Computed values

Q: What does HSE06 hybrid DFT give for Sc₂Zn in Cmcm?
A: The lowest ω_opt(Γ) (< 0 if imaginary) is 54.01 1/cm.

Q: What does r2SCAN+D3(BJ) give for Ag₂CsKO₄ in C2 (-3% (001) biaxial strain)?
A: The calculated energy band gap is 1.5 eV.

Q: What does SCAN+rVV10 give for AsRuTa in F4̄3m?
A: The calculated minimum direct energy gap is 1.044 eV.

Q: What does AM05 give for Mn2Fe4Al3Sn3 in Imm2 (remark: doubtful: it includes the strain energy of another functional's geometry)?
A: The heat of formation is -0.1 eV atom⁻¹.

Task: estimate the r2SCAN meta-GGA result for Rh₃Sc in Pm3̄m (in the TaRh₃ lattice).
Answer: lowest ω_opt(Γ) (< 0 if imaginary) 163.3 1/cm

Q: What does r2SCAN meta-GGA give for AlAsGa₃Sb₃ in Cm?
A: The heat of formation is -0.3 eV atom⁻¹.

Task: estimate the BLYP result for AlGaInSb₄Y in Pm (remark: doubtful: it includes the strain energy of another functional's geometry).
Answer: heat of formation -0.3 eV atom⁻¹

Task: estimate the rMS-RPBEl result for Au2SnSb in R-3m (-1.5% biaxial strain in the (11-20) plane).
Answer: density of states within about 0.2 eV of the Fermi energy 0.448 states/eV per atom and average band velocity magnitude at EF 10.39 10⁵ m/s

Q: What does r2SCAN meta-GGA give for At₃CaCs in P6₃/mmc (remark: without LO-TO splitting)?
A: The highest phonon wavenumber at q = 0 (without LO–TO splitting) is 224 1/cm.

Task: estimate the HSE06 hybrid DFT result for LaRh3B in Pm-3m.
Answer: mean atomic volume 15 A^3/atom
In experiments on LaRh3B (Pm-3m), the volume is 15.27 Å³/atom (diffraction).

Q: What does PET-OMAD-S (machine-learned potential) give for AlCdSSb in R3m?
A: The second-order elastic constant C44 is 17.54 GPa, the Hill-averaged Poisson ratio is 0.323, the longitudinal wave velocity of the polycrystalline aggregate is 4.202 km s⁻¹, the aggregate shear-wave velocity VS is 2.150 km s⁻¹ and the ΘD (elastic) is 239.8 K.

Q: What does DFT (PBEsol) give for As₂BaGa₂O₇ in R32 (remark: without LO-TO splitting)?
A: The highest phonon wavenumber at q = 0 (without LO–TO splitting) is 934 1/cm.

Q: What does DFT-LDA give for CaMg2NBi in P4/mmm?
A: The mean atomic volume is 18 A^3/atom.

Q: What does PET-MAD-S 1.6 (machine-learned potential) give for Ag₂S₄ScY in Cmm2?
A: The bulk modulus B is 70 GPa.

Q: What does DFT (PBEsol) give for Cd₃Hg₂Se₃Te₂ in Cm?
A: The lowest ω_opt(Γ) (< 0 if imaginary) is 20.46 1/cm.

Q: What does DFT (PBEsol) give for Cu₄TaTi in Immm (remark: doubtful: it relaxed to a cell whose proportions differ from the given one's by over 8%)?
A: The density of states within about 0.4 eV of the Fermi energy is 0.416 states/eV per atom and the maximum phonon frequency at Γ (simulation cell) is 307.7 1/cm.